Simulation summary

- orthorhombic SrZn2Si2 (space group No. 44): MACE-MPA-0 (machine-learned potential) enthalpy of formation -0.24 eV per atom
- (11-20) trigonal In3NPSb surface (space group No. 156), d_slab = 8.1 Å: WC conduction band minimum below the vacuum level 4.31 eV
- (11-20) rhombohedral Al2AsSb surface (space group No. 160), d_slab = 6.3 Å: PBE conduction band minimum below the vacuum level 4.94 eV
- HfSnS4, two-dimensional crystal: PBE valence band maximum below the vacuum level 6.88 eV
- (110) cubic InN surface, d_slab = 8.8 Å: PBEsol mean nearest-neighbor separation 2.116 Å, distance between the top and bottom atomic planes of the slab 7.168 Å, shortest interatomic distance d_min 2.060 Å
- tetragonal BaIrAgIn2 (space group No. 107): TPSS DOS within ~0.4 eV of E_F 0.598 states/eV per atom
- FeSb2 (space group I4/mcm), Zn substituting for Fe, 1 in 8: PBEsol DOS within ~0.4 eV of E_F 0.810 states/eV per atom, spin polarisation of the electronic states near the Fermi level -3.30 %, total spin moment per cell 3.758 μB, highest spin moment of any atom 1.749 μB
- monoclinic MgZnO2 (space group No. 8), neutral Li interstitial defect, 36-atom host supercell: PBE calculated largest gap near E_F 1.923 eV, calculated energy gap between occupied and unoccupied states 0.000 eV; vs observed: Mg0.5Zn0.5O (alloy): band gap = 4.5 eV (film)
- (010) orthorhombic La2PtAu surface (space group No. 38), d_slab = 3.9 Å: PBEsol work function Φ 2.57 eV
- NbS2, two-dimensional crystal: optB88-vdW work function Φ 6.37 eV
- (100) monoclinic Pb3CdTe4 surface (space group No. 12), d_slab = 21.9 Å: PBEsol valence band maximum below the vacuum level 4.19 eV
- (010) orthorhombic ZrP2 surface (space group No. 62), d_slab = 3.5 Å: PBE work function Φ 4.48 eV
- orthorhombic MoB4 (space group No. 71), neutral H interstitial defect, 40-atom host supercell: r²SCAN DOS within ~0.4 eV of E_F 0.102 states/eV per atom
- Si5CGe4 (space group Imm2): PBE (remark: doubtful: it includes the strain energy of another functional's geometry) enthalpy of formation 0.16 eV per atom
- 1T-PtSe2 (space group No. 164), As-on-Se substitution, +1.6% (0001) epitaxial strain, dopant fraction 1/18: LDA (remark: doubtful: it includes the strain energy of another functional's geometry) energy of substitution 0.10 eV
- LaCu2Ge2 (space group I4/mmm), neutral Ge vacancy, 25-atom cell: LDA DOS within ~0.4 eV of E_F 0.359 states/eV per atom
- (110) zinc-blende InP surface, d_slab = 12.6 Å: HSE06@PBE calculated VBM–CBM gap 1.57 eV; vs observed: bulk InP (sphalerite, F-43m): band gap = 1.3 eV
- (110) tetragonal Cd2SSe surface (space group No. 123), d_slab = 11.1 Å: WC (remark: doubtful) DOS within ~0.2 eV of E_F 0.099 states/eV per atom
- cubic Ni3RuSi8 (space group No. 221): PBEsol incompressibility 171 GPa
- KTlCl2 (space group P-3m1), (10-10) surface, 15.0 Å film: PBE+D4 valence band maximum below the vacuum level 6.07 eV
- Mg3ZnSi2O8 (space group P-3m1): PBEsol incompressibility 128 GPa
- (0001) hexagonal Pt2Si3 surface (space group No. 194), d_slab = 12.1 Å: rev-vdW-DF2 (remark: doubtful: it includes the strain energy of another functional's geometry) surface formation energy 1.32 J m-2
- tetragonal Na2MnCoAs2 (space group No. 115), neutral missing Co atom, 24-atom host supercell: PBEsol (remark: doubtful) DOS within ~0.4 eV of E_F 0.517 states/eV per atom, spin polarisation of the electronic states near the Fermi level 19.53 %, total spin moment per cell 8.472 μB, highest spin moment of any atom 2.708 μB
- SnPt3S2Se6 (space group P2/m): PBE+D3(BJ) enthalpy of formation -0.39 eV per atom
- rhombohedral BaAl2B2O7 (space group No. 155): PBE0+D3(BJ) calculated largest gap near E_F 7.157 eV, calculated energy gap between occupied and unoccupied states 7.157 eV; vs observed: optical gap = 6.19 eV
- cubic Ba2ZrTiO6 (space group No. 225): PBE enthalpy of formation -3.18 eV per atom
- (10-10) hexagonal LaNiZn surface (space group No. 189), d_slab = 6.3 Å: PBE mean nearest-neighbor separation 2.688 Å, distance between the top and bottom atomic planes of the slab 4.926 Å, shortest interatomic distance d_min 2.556 Å
- monoclinic In2GaAlO6 (space group No. 8): PBE mean In–neighbor distance (4 nearest neighbors) 2.109 Å
- Al4PAs3 (space group Pmm2): GFN1-xTB (tight binding) incompressibility 69 GPa
- cubic Al3GaN4 (space group No. 215): PBEsol transverse sound velocity v_t of the polycrystalline aggregate 5.371 km/s, Debye temperature from elastic constants 806.3 K
- Al3InPAs3 (space group Pm), neutral P interstitial, 32-atom cell: PBEsol calculated largest gap near E_F 0.637 eV, calculated energy gap between occupied and unoccupied states 0.000 eV
- rhombohedral PbAs2Se2Te2 (space group No. 166): PET-OMAD-S (machine-learned potential) (remark: doubtful: it includes the strain energy of another functional's geometry) enthalpy of formation -0.16 eV per atom